Computed values

1. Mg2GeO4 [P-3m1]: PBE0 calculated smallest valence-to-conduction band gap at the same k-point 6.064 eV; vs expt.: Mg2GeO4 (spinel, Fd-3m): optical gap 5.1 eV (film, spectroscopic ellipsometry)
2. orthorhombic ZrSnO4 [Cmmm]: GW (G0W0 from PBE) calculated smallest valence-to-conduction band gap at the same k-point 3.895 eV
3. tetragonal MgCl2 [P42/mnm], +2% biaxial (001) strain at constant perpendicular cell length: SCAN calculated smallest valence-to-conduction band gap at the same k-point 5.385 eV; vs expt.: unstrained MgCl2 (R-3m): band gap 7.5 eV (estimated from Cl K X-ray emission and absorption spectra)
4. cubic Cd2Ta2O7 [Fd-3m], +3% biaxial (001) strain at constant perpendicular cell length: DFT-PBEsol calculated smallest valence-to-conduction band gap at the same k-point 2.020 eV
5. orthorhombic NaNbO3 [Amm2]: PW91 calculated smallest valence-to-conduction band gap at the same k-point 3.035 eV; vs expt.: NaNbO3 (Pbcm): smallest direct gap 4.45 eV (295 K, spectroscopic ellipsometry)
6. trigonal Ga3PAs2 [P3m1]: HSE06@PBE calculated smallest valence-to-conduction band gap at the same k-point 1.762 eV
7. tetragonal KNaMg2As2 [P4mm], +1.5% biaxial strain parallel to (100): HSE03 calculated smallest valence-to-conduction band gap at the same k-point 1.403 eV
8. In2S3 [I41/amd], -1% biaxial strain in the (001) plane: DFT (LDA) calculated smallest valence-to-conduction band gap at the same k-point 1.060 eV; vs expt.: unstrained In2S3 (β, I41/amd): smallest direct gap 2.03 eV (300 K, optical)
9. hexagonal Na3Sb: GW (G0W0 from PBE) calculated smallest valence-to-conduction band gap at the same k-point 1.047 eV; vs expt.: band gap 1.1 eV (hexagonal, n-type photocathode)
10. monoclinic K2Bi4S7 [C2/c]: HSE06@PBE calculated smallest valence-to-conduction band gap at the same k-point 2.228 eV
11. orthorhombic Ga2AlAs3 [Imm2], under uniaxial strain of +3% in the [010] direction: PBE+D4 calculated smallest valence-to-conduction band gap at the same k-point 0.767 eV
12. orthorhombic BaCu2SnSe4 [Ama2], -3% biaxial strain parallel to (001): DFT (r2SCAN) calculated smallest valence-to-conduction band gap at the same k-point 0.647 eV; vs expt.: unstrained BaCu2SnSe4 (orthorhombic, Ama2): band gap 1.72 eV